Simulation summary

Task: estimate the PBE+U result for Na2MnFeO3 in P212121.
Answer: lattice constant a 6.438 Å, lattice constant b 6.452 Å and lattice constant c 9.412 Å

Task: estimate the r2SCAN+D3(BJ) result for InBSb$_{2}$ in R3m, rhombohedral (under an applied pressure of 2 GPa) (remark: doubtful).
Answer: density of states within about 0.2 eV of the Fermi level 0.384 states/eV per atom

Q: What does MACE-MPA-0 (machine-learned potential) give for Hg$_{6}$S$_{5}$Se in P3m1, trigonal?
A: The elastic constant C44 is 12.19 GPa.

Q: What does SevenNet-0 (machine-learned potential) give for PdTeSe in P21/c (+1.6% uniaxial strain along [001]) (remark: doubtful: this method may have relaxed the cell to another structure than the given one)?
A: The energy relative to the unstrained cell is 0.344 meV/atom and the uniaxial stress, positive in tension is 0.297 GPa.

Q: What does PBE give for Ni$_{3}$Pt$_{2}$Ru$_{3}$ in P4mm, tetragonal (constrained to the Fe$_{3}$Pt$_{2}$Ni$_{3}$ lattice)?
A: The density of states within about 0.2 eV of the Fermi level is 1.169 states/eV per atom.

Q: What does PBE give for TaMoSe4 in P-6m2?
A: The density of states within about 0.2 eV of the Fermi level is 0.427 states/eV per atom.

Q: What does PBEsol give for ordered Ge$_{1.5}$Si$_{1.5}$N$_{4}$ in Pm, monoclinic (+0.8% biaxial strain parallel to (010))?
A: The electron effective mass is 0.36 m_e.

Q: What does r2SCAN give for PbSn$_{2}$Si$_{5}$ in P$\bar{4}$2m, tetragonal (remark: doubtful: differences from other cells or methods may come from unequal k-meshes, smearings or other settings)?
A: The elastic constant C44 is 54.41 GPa.

Q: What does PET-OMat-S (machine-learned potential) give for Bi$_{2}$LaO$_{4}$Cl in P4/mmm, tetragonal?
A: The volume is 18.4 Å³/atom.

Task: estimate the PBEsol result for CdZnSe2 in R3m.
Answer: calculated smallest direct gap 0.631 eV
In the lab, CdZnSe2 (alloy, F-43m) shows a band gap of 2.1 eV (experimental value quoted from Adachi's 2009 compilation).

Task: estimate the r2SCAN result for In2Ga3Al3N8 in Pm (-3% biaxial strain in the (001) plane).
Answer: longest distance from Al to its first shell of neighbours 1.904 Å and strain normal to the (001) plane 1.557 %

Task: estimate the PBE0@PBE result for a 2D form of ordered In$_{0.5}$Ga$_{0.5}$Te.
Answer: calculated smallest direct gap 2.751 eV

Q: What does MACE-MPA-0 (machine-learned potential) give for Cu$_{5}$Ni$_{4}$Pt in P4/mmm, tetragonal?
A: The lowest optical phonon at the zone centre (negative if imaginary) is 71.32 cm⁻¹.

Task: estimate the HSE06@PBE result for Al$_{2}$Ga$_{4}$P$_{3}$Sb$_{3}$ in P$\bar{4}$m2, tetragonal (under uniaxial strain of +2.4% in the [110] direction, other dimensions fixed).
Answer: calculated smallest direct gap 0.740 eV

Task: estimate the rigid-ion Morse (force field) result for Sn$_{3}$CaBa$_{2}$O$_{9}$ in P$\bar{3}$m1, trigonal (remark: without LO-TO splitting).
Answer: highest zone-center phonon 831 cm-1

Task: estimate the EAM (force field) result for MoWZr in Imma, orthorhombic (-0.5% biaxial strain parallel to (001)).
Answer: volume 18.3 Å³/atom

Task: estimate the PBE result for TiTaGe2 in Pmm2 (remark: doubtful: it includes the strain energy of another functional's geometry).
Answer: formation energy -0.28 eV/atom

Q: What does LDA give for a 2D form of BiSbTe$_{3}$?
A: The calculated smallest direct gap is 0.977 eV.

Q: What does LDA+U give for CuSe$_{2}$O$_{5}$ in C2/c, monoclinic (+1.5% biaxial strain parallel to (010)) (remark: not the ground state)?
A: The largest spin moment on one atom is 0.000 μB.
In the lab, unstrained CuSe2O5 (monoclinic, C2/c) shows an ordered moment of 0.52 μB (single crystal, for Cu, 6 K, single-crystal neutron diffraction).

Q: What does PBE+rVV10L give for 1T-RhTe2 in P-3m1?
A: The volume is 24.1 Å³/atom.
Experimentally, RhTe2 (Pa-3) has a volume of 22.27 Å³/atom (diffraction).

Q: What does PET-MAD-S 1.6 (machine-learned potential) give for ferroelectric NbLiO$_{3}$ in R3c, rhombohedral (+3% (0001) biaxial strain, out-of-plane dimension fixed)?
A: The energy relative to the unstrained cell is 13.47 meV/atom and the mean in-plane stress, positive in tension is 6.073 GPa.

Q: What does MACE-MPA-0 (machine-learned potential) give for Ba2CoSe2O6Cl2 in Pnnm (-0.5% uniaxial strain along [010])?
A: The volume is 18.7 Å³/atom.
In the lab, unstrained Ba2CoSe2O6Cl2 (Pnnm) shows a volume of 17.72 Å³/atom (293 K, diffraction).

Q: What does PBE give for SnC$_{7}$ in P$\bar{4}$3m, cubic?
A: The electron effective mass is 0.48 m_e.

Q: What does PBE give for NiPtGeSi in P2$_{1}$, monoclinic (+1% biaxial strain parallel to (100))?
A: The density of states at the Fermi level is 0.419 states/eV per atom.